| Crystal | Symmetry | Case | Method | Remark | Result | measured |
|---|---|---|---|---|---|---|
| RbPb2I5 | I4/mcm | +1.5% biaxial strain in the (110) plane | PET-MAD-S 1.6 (machine-learned potential) | - | energy relative to the unstrained cell 1.633 meV/atom; mean in-plane stress, positive in tension 0.412 GPa | - |
| NiCoFeMn | No. 25 | - | MACE-MPA-0 (machine-learned potential) | - | volume 11 Å³ per atom | - |
| GeSi$_3$O$_8$ | No. 149 | P312-ordered, unlike-pair fraction 38% | DFT-PBEsol | - | density 2.429 g/cm³; mean distance to the nearest neighbour 1.631 Å; lattice constant a 5.067 Å; lattice constant c 17.51 Å | - |
| MnCl$_2$ | - | 2D sheet | DFT (r2SCAN) | without LO-TO splitting | highest zone-center phonon 288 cm⁻¹ | - |
| Ta$_2$LiKO$_6$ | No. 25 | - | DFT-PBE | doubtful | hole mass (harmonic mean over directions) 1.686 m_e | - |
| NbW | No. 65 | using the WMo cell parameters | DFT (r2SCAN) | - | density of states within about 0.2 eV of the Fermi level 0.528 states/eV per atom; mean Fermi velocity 8.523 10⁵ m/s | - |
| TiNb$_3$N$_4$ | No. 187 | - | DFT-PBE | - | density 7.449 g/cm³; mean distance to the nearest neighbour 2.207 Å; lattice constant a 2.948 Å; lattice constant c 11.33 Å; mean distance from the Ti site to its 6 nearest neighbours 2.188 Å | - |
| Pt$_2$Se$_3$Te | - | 2D sheet | vdW-DF2 | doubtful | ionization energy 5.3 eV | - |
| LuTeF | No. 166 | - | DFT-PBEsol | - | density 7.893 g/cm³; mean distance to the nearest neighbour 2.643 Å; lattice constant a 4.043 Å; lattice constant c 28.68 Å; mean distance from the Te site to its 4 nearest neighbours 2.952 Å | - |
| W$_2$Te$_3$S | - | 2D sheet | DFT-PBEsol | - | lattice constant a 3.400 Å; lattice constant b 5.869 Å; mean distance to the nearest neighbour 2.552 Å; height between the outermost atoms 3.753 Å | - |
| InI3 | P21/c | -1.5% biaxial strain in the (001) plane | rev-vdW-DF2 | - | computed band gap 1.8 eV | unstrained InI3 (P21/c): band gap 2.71 eV (powder, diffuse reflectance) |
| CdMgSTe | No. 156 | +1% (0001) biaxial strain | hybrid DFT (HSE06) | - | computed band gap 1.6 eV | - |
| PbInTi$_6$ | No. 187 | ε$_{biax}$ = -3% in the (11$\bar{2}$0) plane, all other strains zero | DFT (LDA) | - | mean distance to the nearest neighbour 2.766 Å; shortest distance from In to its first shell of neighbours 2.814 Å; longest distance from In to its first shell of neighbours 2.897 Å | - |
| Cs2AuInBr6 | Pmn21 | - | DFT-PBE | - | formation energy -1.1 eV per atom | - |
| AlGa$_2$InO$_6$ | No. 8 | +0.8% (001) biaxial strain | SevenNet-l3i5 (machine-learned potential) | - | volume 12 Å³ per atom | - |
| LiLaO$_2$ | No. 156 | - | DFT-PBE | - | volume 17 Å³ per atom | - |
| Ti$_2$LaNaO$_6$ | No. 225 | under 1.5 GPa | DFT-PBEsol | - | volume 11 Å³ per atom | - |
| In$_4$P$_3$As | No. 8 | ε$_{biax}$ = +1.5% in the (001) plane, all other strains zero | MACE-MPA-0 (machine-learned potential) | - | energy relative to the unstrained cell 5.213 meV/atom; mean in-plane stress, positive in tension 1.977 GPa | - |
| WVS4 | P-6m2 | (10-10) in-plane biaxial strain of +3% | PBE+D3(BJ) | - | density of states within about 0.2 eV of the Fermi level 0.271 states/eV per atom; spin polarisation near the Fermi level -41.28 %; largest spin moment on one atom 0.668 μB; energy relative to the unstrained cell 12.17 meV/atom; mean in-plane stress, positive in tension 3.541 GPa | - |
| Cu$_2$Ca$_3$O$_4$Cl$_2$ | No. 139 | - | r²SCAN+D3(BJ)-ATM | - | density of states within about 0.4 eV of the Fermi level 0.138 states/eV per atom | - |
| zinc-blende GaAs | - | - | PBEsol+D3(BJ) | - | formation energy -0.3 eV per atom | formation enthalpy -17 kcal/mol, or -0.369 eV/atom (298 K) |
| Ge$_3$PbC$_4$ | No. 156 | - | DFT (r2SCAN) | - | density of states within about 0.2 eV of the Fermi level 0.480 states/eV per atom | - |
| δ′-NbN | No. 194 | - | DFT-PBEsol | - | density of states within about 0.2 eV of the Fermi level 0.199 states/eV per atom; mean Fermi velocity 4.786 10⁵ m/s | - |
| TiO$_2$ | No. 62 | - | DFT-PBE | - | longest distance from Ti to its first shell of neighbours 1.994 Å | - |